Calculated properties

r²SCAN gives a slab cut parallel to the (001) plane of lanthanum monosilicide (LaSi) (approximately 12 Å thick) a D(E) averaged from about 0.2 eV below to about 0.2 eV above EF of 0.805 states/eV per atom.
vdW-DF-cx gives the (10-10) face of CoNi2Cu2 (space group P-3m1) (8.6 Å thick film) a D(E) averaged from about 0.2 eV below to about 0.2 eV above EF of 0.976 states/eV per atom, a spin polarisation in the vicinity of the Fermi level of -64.81 % and a maximum atom-resolved spin moment of 1.793 Bohr magnetons.
HISS predicts that LaIrGe (space group P6_3/mmc) has a D(E) averaged from about 0.2 eV below to about 0.2 eV above EF of 0.599 states/eV per atom.
GGA-PBEsol predicts that CoCuAl2 (space group Fm-3m) has a D(E) averaged from about 0.2 eV below to about 0.2 eV above EF of 0.520 states/eV per atom, an average vF of 5.470 10⁵ m/s, a shear modulus (VRH average) of 70.11 GPa, a VRH Young's modulus of 183.7 GPa, a C11 of 202.6 GPa and a C12 of 140.9 GPa.
GGA-PBEsol predicts that the (10-10) face of V3W3Ge2 (space group R32) (7.9 Å thick film) has a D(E) averaged from about 0.2 eV below to about 0.2 eV above EF of 0.838 states/eV per atom.
vdW-DF2 predicts that Ti2Ni2Zn3 (space group R-3m) has a D(E) averaged from about 0.2 eV below to about 0.2 eV above EF of 0.464 states/eV per atom.
HISS gives the (001) surface of CuPtSb (space group Cmce) (9.7 Å film) a D(E) averaged from about 0.2 eV below to about 0.2 eV above EF of 0.352 states/eV per atom.
BEEF-vdW predicts that the (110) face of ordered CoNiGe0.5Si1.5 (space group Fmm2) (11.0 Å thick film) has a D(E) averaged from about 0.2 eV below to about 0.2 eV above EF of 0.544 states/eV per atom and a maximum atom-resolved spin moment of 0.298 Bohr magnetons.
HISS predicts that IrCo (space group P-3m1) has a D(E) averaged from about 0.2 eV below to about 0.2 eV above EF of 0.435 states/eV per atom, a spin polarisation in the vicinity of the Fermi level of 20.90 % and a maximum atom-resolved spin moment of 2.321 Bohr magnetons.
r²SCAN+SOC gives the (100) face of B11 TiAu (space group P4/nmm) (5.0 Å thick film) a D(E) averaged from about 0.2 eV below to about 0.2 eV above EF of 1.367 states/eV per atom.
OFR2 gives VIr2Zn (space group P4/mmm) a D(E) averaged from about 0.2 eV below to about 0.2 eV above EF of 0.754 states/eV per atom and an average vF of 4.862 10⁵ m/s.
r²SCAN+SOC gives Pt5Al (space group Cmmm) a D(E) averaged from about 0.2 eV below to about 0.2 eV above EF of 0.763 states/eV per atom.
vdW-DF2 predicts that MgSc2Se (space group R-3m) has a D(E) averaged from about 0.2 eV below to about 0.2 eV above EF of 0.802 states/eV per atom and an average vF of 2.761 10⁵ m/s.
HSE gives TaAuAl (space group P4/nmm) a D(E) averaged from about 0.2 eV below to about 0.2 eV above EF of 0.369 states/eV per atom.
r²SCAN+SOC predicts that V4W (space group R-3m) has a D(E) averaged from about 0.2 eV below to about 0.2 eV above EF of 1.402 states/eV per atom.
LDA predicts that SnSi8C (space group R3m) (remark: doubtful) has a D(E) averaged from about 0.2 eV below to about 0.2 eV above EF of 0.110 states/eV per atom.
MS0 predicts that the (10-10) surface of Ti3MoAl2 (space group P-3m1) (15.4 Å film) has a D(E) averaged from about 0.2 eV below to about 0.2 eV above EF of 0.575 states/eV per atom.
r²SCAN gives MnCo3 (space group I4/mmm) a D(E) averaged from about 0.2 eV below to about 0.2 eV above EF of 0.834 states/eV per atom, a spin polarisation in the vicinity of the Fermi level of -39.67 % and a maximum atom-resolved spin moment of 3.162 Bohr magnetons. Measurements on Co0.75Mn0.25 (alloy, Fm-3m) find an ordered moment of 0.6 μB (for Co, average moment).
HSE gives the (11-20) face of Zn2InSb2 (space group P-3m1) (8.6 Å thick film) a D(E) averaged from about 0.2 eV below to about 0.2 eV above EF of 0.282 states/eV per atom.
r²SCAN+SOC gives the (110) surface of Y5Au4Al (space group P4/mmm) (10.1 Å film) (remark: doubtful) a D(E) averaged from about 0.2 eV below to about 0.2 eV above EF of 0.684 states/eV per atom.
GGA-PBEsol gives BaPdGe3 (space group I4mm) a D(E) averaged from about 0.2 eV below to about 0.2 eV above EF of 0.357 states/eV per atom.
HSE12s predicts that the (101) face of Zr2Co2Cu (space group P4/mbm) (12.2 Å thick film) has a D(E) averaged from about 0.2 eV below to about 0.2 eV above EF of 0.529 states/eV per atom.
r²SCAN gives the (100) surface of CuZn2Al (space group Pmmn) (8.6 Å film) (remark: doubtful) a D(E) averaged from about 0.2 eV below to about 0.2 eV above EF of 0.240 states/eV per atom.
r²SCAN+SOC gives the (100) face of Sr2PtZn (space group P2_1/m) (11.5 Å thick film) (remark: doubtful) a D(E) averaged from about 0.2 eV below to about 0.2 eV above EF of 0.454 states/eV per atom.